Calculated properties

Formula & Symmetry & System & Method & Remark & Result & observed \\
\hline
Ba2SnTiO6 & Amm2 & +1.5% uniaxial strain along [001] & r2SCAN & - & electron effective mass m* 0.48 m₀ & - \\
Na2SiO3 & Cmc2_1 & - & PBE & - & cell volume per atom 13.3 Å^3/atom & volume = 12.58 Å³/atom (diffraction) \\
InGa4P3As2 & R3m & - & PBEsol & without LO-TO splitting & highest Γ-point phonon frequency 373 1/cm & - \\
MoSSe & - & 2D form & PBEsol & doubtful & electron affinity χ 3.63 eV & - \\
cubic V3Si & - & - & rVV10 & - & cell volume per atom 13.1 Å^3/atom & volume = 13.03 Å³/atom (diffraction) \\
NaZnHCl2 & Pmmm & at 5 GPa & PBEsol & - & electron effective mass m* 0.72 m₀ & - \\
TiTa2CN2 & P-3m1 & - & PBEsol & - & cell volume per atom 10.3 Å^3/atom & - \\
cesium niobium oxide CsNbO3 & Amm2 & - & PBE & - & cell volume per atom 19.3 Å^3/atom & CsNbO3 (P21/c): volume = 18.67 Å³/atom (diffraction) \\
WMo intermetallic & Cmme & -0.8% biaxial strain parallel to (001) & PBEsol & doubtful & strain energy 3.110 meV per atom & - \\
SiO2 & Pna2_1 & +2.4% [010] uniaxial strain & PBEsol & - & cell volume per atom 15.6 Å^3/atom & unstrained SiO2 (P3221): volume = 12.58 Å³/atom (298 K, diffraction) \\
scandium gallium oxide ScGaO3 & R3c & +2% biaxial strain parallel to (0001) & PBE & - & calculated minimum vertical band gap 3.254 eV & - \\
GePb2C3 & P3m1 & - & LDA & - & electronic DOS in a window of about ±0.2 eV centered on the Fermi energy 0.223 states/eV per atom & - \\
TiIn intermetallic & P4/mmm & - & r2SCAN & - & elastic Debye temperature θD 366.5 K & - \\
K2Sb4S7 & C2/c & - & r2SCAN & - & enthalpy of formation -0.67 eV per atom & - \\
LaYAl2O6 & P4/mmm & - & HSE06@PBE & - & calculated bandgap energy 4.90 eV & - \\
tungsten molybdenum telluride WMoTe4 & - & 2D form & Stillinger-Weber (force field) & - & lowest zone-centre optic mode frequency (negative when imaginary) 87.85 1/cm & - \\